Within r2SCAN meta-GGA, MgAuAs (F-43m) is found to have a volume per atom of 20.1 A^3/atom.

the Zr-Ta-Al compound Zr2TaAl (P4/mmm) was studied in r2SCAN meta-GGA, where its volume per atom equals 19.9 A^3/atom.

the Ca-Mg-Pd compound Ca2Mg3Pd4 (Cmce) was studied in r2SCAN meta-GGA, where its volume per atom equals 19.7 A^3/atom.

Within r2SCAN meta-GGA, Tb2OSeF2 (P63/m) is found to have a volume per atom of 16.1 A^3/atom.

the silver cadmium iron fluoride AgCdFeF6 (P42nm) was studied in r2SCAN+U, where its volume per atom equals 14.5 A^3/atom.

the Y-Cd compound YCd3 (Cmcm) was studied in r2SCAN meta-GGA, where its volume per atom equals 23.3 A^3/atom. As measured, YCd3 (Cmcm) has a volume of 23.13 Å³/atom (diffraction).

the La-Sc compound LaSc5 (R32) was studied in r2SCAN meta-GGA, where its volume per atom equals 26.6 A^3/atom.

Within r2SCAN meta-GGA, Ca5Ag4 (C2/m) is found to have a volume per atom of 28.7 A^3/atom.